DFT results

Ga2AsBr [R3m], +0.5% biaxial strain in the (0001) plane; rev-vdW-DF2 (remark: without LO-TO splitting); highest optical phonon frequency at Γ: 263 1/cm
HfRuTiN3 [P3m1], on the lattice of HfZrTiN3; GGA-PBE; bulk resistivity × MFP, c direction: 38.99 10⁻¹⁶ Ω m²
LaSmSb2Te2 [P4mm], ε_biax = +0.75% in the (100) plane; PET-OMat-S (machine-learned potential); elastic strain energy: 0.950 meV/atom; average of the two in-plane principal stresses (tension taken as positive): 0.665 GPa
SnGeSi2O8 [Imm2], under 5 GPa pressure; PBE0@PBE; calculated band gap: 5.52 eV
Pt2WSe6, ultrathin sheet; GGA-PBEsol; electron work function: 4.56 eV
K3LiGe4 [Pnma]; GGA-PBEsol; atomic volume: 28.7 Å3/atom
cristobalite-type BPO4 [I-4]; GW (G₀W₀@PBE); calculated min. direct gap: 10.85 eV
HfO2 [P-3m1], applied [11-20]–[0001] shear of +5.4%; GGA-PBEsol; calculated min. direct gap: 4.946 eV; vs lab value: unstrained HfO2 (monoclinic, P21/c): smallest direct gap 5.61 eV (powder, 300 K, diffuse reflectance)
Al5PAs2Sb2 [Cm]; PET-MAD-S 1.6 (machine-learned potential); atomic volume: 24.9 Å3/atom
NbW3CN3 [Cm]; MS2 (remark: doubtful: it includes the strain energy of another functional's geometry); formation energy from the elements: 0.00 eV per atom
Sn2Rb2O5 [P4/mmm], under uniaxial strain of +2.4% in the [100] direction, other dimensions fixed; LAK (remark: doubtful); density of states N(E) averaged over approximately EF ± 0.2 eV: 0.070 states/eV per atom
TiNbCaSrO6 [F-43m]; MACE-MPA-0 (machine-learned potential); atomic volume: 12.7 Å3/atom
Ti2SrBaO6 [P4/mmm], ε_biax = +2.4% in the (110) plane; GGA-PBEsol; (110) out-of-plane strain: -1.519 %
MgZnO2 [P3m1], +0.5% biaxial strain in the (0001) plane; DFT-LDA; static dielectric constant ε0: 7.3
SnGe3O8 [Immm]; GGA-PBEsol; longest center-to-vertex distance in the O coordination polyhedron: 2.029 Å
YPb2TaO6 [Amm2], +4.5% uniaxial strain along [010]; PET-OMAD-S (machine-learned potential) (remark: without LO-TO splitting); highest optical phonon frequency at Γ: 780 1/cm
MoW2S9 [P-3m1]; r2SCAN meta-GGA; calculated density: 4.107 g cm⁻³; mean nearest-neighbour distance: 2.323 Å; lattice parameter a: 6.593 Å; unit-cell parameter c: 8.078 Å; average nearest-neighbor distance at the 2-coordinate S site: 2.331 Å
Mo3CrN4 [C2/m], at 5 GPa; DFT-LDA; calculated band gap: 0.00 eV
CuInHfTiO6 [R3]; SevenNet-l3i5 (machine-learned potential) (remark: without LO-TO splitting); highest optical phonon frequency at Γ: 629 1/cm
WHfN2 [P-6m2]; r2SCAN meta-GGA; atomic volume: 10.8 Å3/atom
rock salt HfN [Fm-3m]; GGA-PBE; bulk elastic modulus: 270 GPa; vs lab value: bulk modulus 306 GPa (rock salt)
As [Imma], under 2 GPa pressure; PBE+D3(BJ); density of states N(E) averaged over approximately EF ± 0.4 eV: 0.143 states/eV per atom; H − H(Cmce): -45.84 meV/atom
TiTeSe [P3m1], lattice parameters set to PdTeSe values; rev-vdW-DF2; calculated band gap: 0.00 eV
Ba2SnTiO6 [P4/mmm], started as P4/mmm; DFT-LDA; calculated min. direct gap: 2.609 eV